Computed values

MgZn₂SSe₂ (P3m1, No. 156) | PET-MAD-S 1.6 (machine-learned potential) | ΔEf -1.09 eV/atom
(110)-oriented Ga₂V₂O₇ surface (C2/m, No. 12), d_slab = 14.6 Å | DFT-HSE06 | max. atomic spin moment ms 1.396 Bohr magnetons
chalcopyrite MgSiAs2 (I-42d) | DFT (LDA) | theoretical largest energy gap near the Fermi level 1.284 eV | theoretical electronic gap between occupied and empty levels 1.284 eV; vs measured: band gap = 1.83 eV
Fe₈RuSi₁₅ (I4mm, No. 107) | WC | DOS within ~0.4 eV of EF 0.454 states/eV per atom